Computed values

- Ti2CoCu (space group P21/m): EAM (force field) bulk modulus B0 118 GPa
- WP (space group P-6m2), neutral P vacancy, 36-atom cell, W-rich: PBE formation energy 1.8 eV
- rhombohedral AlInO3 (space group R3c, rhombohedral), W_In defect, on 1 of 8 sublattice sites: PBEsol net μ_spin per cell 2.926 Bohr magnetons
- MnPtSb, film, in (110) orientation,, ≈11-Å-thick layer: PBE workfunction 4.6 eV
- cubic ReNi2In (space group Fm-3m, cubic): PBEsol net magnetization 0.4 μ_B/atom
- monoclinic In4TeSeS2 (space group Cm, monoclinic), two-dimensional (2D) nanosheet, 1L nanosheet: r²SCAN+D3(BJ) energy of cleavage 0.2 J/m2
- CuCrS2 (space group R3m), Ni substituting for Cr, 1 in 7: PBE (remark: doubtful) computed widest band gap in the vicinity of the Fermi level 0.295 eV [experiment: CuCrS2 (R3m): band gap = 0.83 eV (nanostructure, UV-vis-NIR absorption)]
- WMo2 (space group Fmmm), (010) surface, 4.5 Å film: EAM (force field) surface formation energy 2.3 J/m2
- orthorhombic CdZnGeS4 (space group Imma, orthorhombic): PBEsol+D3 ΔEf -0.6 eV atom⁻¹
- tetragonal Bi2O2Se (101) surface (space group I4/mmm, tetragonal), film thickness 11.2 Å: PBE E_vac − E_VBM 4.6 eV [experiment: Bi2O2Se (I4/mmm): ionisation energy = 5.1 eV (n-type, valence band level)]
- rhombohedral Al2PAs (11-20) surface (space group R3m, rhombohedral), film thickness 3.9 Å: PBE+D3 E_vac − E_CBM 3.7 eV
- Co2NiSi6 (space group Immm), (100) surface, 7.5 Å film: PBEsol workfunction 5.1 eV
- B2 HfCo (110) surface, film thickness 6.7 Å: PET-OMat-S (machine-learned potential) surface formation energy 1.6 J/m2
- cubic Hf4Ni7Ge6 (space group Im-3m, cubic), Pd_Ni defect (6-fold site), 7.14% Pd doping: r2SCAN D(E) averaged from about 0.4 eV below to about 0.4 eV above EF 0.707 states/eV per atom
- monoclinic Sn3Ge4SiC2 (space group Cm, monoclinic): PBE average volume per atom 21 Å^3/atom
- MgTiO3, Mg_Ti^{×} defect in a sheet, simulation box of 30 atoms: HSE06 computed widest band gap in the vicinity of the Fermi level 3.237 eV, computed HOMO-LUMO gap 0.172 eV, net μ_spin per cell 2 Bohr magnetons, maximum local spin moment 0.313 Bohr magnetons
- 3R-WS2 (space group R3m), sheet, 4 layers: LDA computed smallest direct gap 1.655 eV [experiment: bulk WS2 (3R, R3m): smallest direct gap = 2.06 eV (77 K, A exciton transition energy, exciton binding not added)]
- monoclinic Sc2TiSiO7 (010) surface (space group Cm, monoclinic), film thickness 8.6 Å: WC E_vac − E_CBM 2.5 eV
- SnGe3 (space group Pmn21), (100) surface, 8.4 Å film, hydrogen-capped: LDA E_vac − E_CBM 3.7 eV
- rock salt MgS: r²SCAN+D4 computed widest band gap in the vicinity of the Fermi level 3.466 eV, computed HOMO-LUMO gap 3.466 eV
- Co (space group Fm-3m), (111) surface, 16.0 Å film: PBE (remark: doubtful: it includes the strain energy of another functional's geometry) surface formation energy 2.1 J/m2 [experiment: Co (Fm-3m): mean surface energy = 1.95 J/m² (solid-vapour, near melting point)]
- Sr (space group Im-3m), (311) surface, 5.1 Å film: PBEsol surface formation energy 0.4 J/m2
- tetragonal CaPd2As2 (100) surface (space group I4/mmm, tetragonal), film thickness 6.5 Å: PET-OMat-S (machine-learned potential) surface formation energy 0.7 J/m2
- LiBiSeTe (space group Pmn21), (100) surface, 6.7 Å film: HSE06@PBE computed smallest direct gap 1.153 eV